Calculated properties

Calculations on TaW2Mo2C5 (space group P3m1, No. 156) (P3m1-ordered, unlike-pair fraction 20%) with PET-OMat-S (machine-learned potential) yield an energy measured from that of the P3m1 ordering with an unlike-pair fraction of 7% of -0.626 meV atom⁻¹. Calculations on MnSnN2 (space group C2/m) (+0.8% biaxial strain in the (010) plane) with PBE yield a first-shell N bond distance (max.) of 2.335 angstrom and a perpendicular strain ε⊥ along the (010) normal of -0.483 %. With PBE, we obtain for anatase (TiO2) a harmonic mean of the directional hole effective masses of 1.460 m₀. In experiments on it, the hole mass is 0.8 m_e (anatase, 298 K). Calculations on ordered GaSe0.75S0.25 (space group P3m1, No. 156) with PET-OMat-S+D3(BJ) (machine-learned potential) (remark: without LO-TO splitting) yield an ω_max(Γ) of 321 cm-1. Measurements on GaSe0.75S0.25 (alloy, P-6m2) find a highest zone-centre phonon of 324.9 cm⁻¹ (300 K, Raman scattering). With PET-MAD-S 1.6 (machine-learned potential), we obtain for Ga2AsSb (space group P3m1) a volume of 25.9 A^3/atom. With PBE+D4, we obtain for rocksalt AgF a volume of 15.3 A^3/atom. Experimentally, AgF (Fm-3m) has a volume of 14.89 Å³/atom (diffraction). With LDA, we obtain for TiCo2Al (space group P4/mmm, No. 123) (remark: doubtful) a formation energy from the elements of -0.63 eV/atom. Experimentally, TiCo2Al (Fm-3m) has a formation enthalpy of -220 kJ/mol, or -0.57 eV/atom (powder, 298 K, high-temperature direct synthesis calorimetry). With MACE-MPA-0 (machine-learned potential), we obtain for Ce2RuAlO6 (space group I4/m) a formation energy from the elements of -2.77 eV/atom. Calculations on NaTlCl3 (space group Fm-3m, No. 225) with PBEsol yield a lowest zone-centre optic mode frequency (negative when imaginary) of -91.20 cm-1. With PBE0, we obtain for Pb3Sn3S5Se (space group Cm, No. 8) a calculated energy gap of 0.66 eV. Calculations on VNbO4 (space group P-4m2, No. 115) with WC yield a density of electronic states g(E) within roughly 0.2 eV on either side of the Fermi level of 0.300 states/eV per atom, a spin polarisation of the electronic states near the Fermi level of 82.28 % and a maximum site-projected spin moment of 1.542 μ_B. With PBEsol+D3(BJ), we obtain for ordered In0.5Ga0.5Te (space group R3m, No. 160) (remark: doubtful: the gap is so narrow that the bands may be crossed or inverted) a calculated energy gap of 0.09 eV. Calculations on Ba2PrSbO6 (space group Fm-3m, No. 225) (+0.8% (110) biaxial strain) with PBEsol yield a volume of 15.8 A^3/atom. With MS2, we obtain for ordered AlIn0.5Ga0.5O3 (space group P-6m2, No. 187) (remark: doubtful: it includes the strain energy of another functional's geometry) a formation energy from the elements of -2.03 eV/atom. Calculations on LaReZn2 (space group P4/mmm, No. 123) with r²SCAN yield a volume of 18.7 A^3/atom. With HSE06, we obtain for FeSeS (space group Pmn2_1, No. 31) (-1.2% (100) biaxial strain) a calculated energy gap of 1.82 eV. Calculations on CoPtCu2 (space group Pmmm, No. 47) with SevenNet-0 (machine-learned potential) (remark: doubtful: it relaxed to a cell whose proportions differ from the given one's by over 8%) yield a bulk modulus B0 of 180 GPa. Calculations on NaPbI3 (space group Pm-3m, No. 221) with r²SCAN yield a harmonic mean of the directional hole effective masses of 0.147 m₀. Calculations on Sr2TeCl2 (space group Ibam) with GLLB-SC yield a calculated minimum vertical band gap of 5.725 eV. Calculations on Ga2ScInO6 (space group R3, No. 146) (-3% (0001) biaxial strain) with PBEsol yield a perpendicular strain ε⊥ along the (0001) normal of 2.728 %. Calculations on P-Cu2WS4 (-3% (001) biaxial strain) with PBE+D3(BJ) yield an E_strain of 16.35 meV atom⁻¹ and a mean in-plane stress σ∥ (positive = tensile) of -4.386 GPa. Calculations on ZrSnTe4 (space group I-4, No. 82) with PBEsol (remark: doubtful: the gap is so narrow that the bands may be crossed or inverted) yield a calculated energy gap of 0.11 eV. With PET-OMAD-S (machine-learned potential), we obtain for TiTa7Al2C6 (space group P3m1, No. 156) a volume of 12.5 A^3/atom. Calculations on Pb9Si7 (space group Cm) with AM05 yield a formation energy from the elements of 0.43 eV/atom.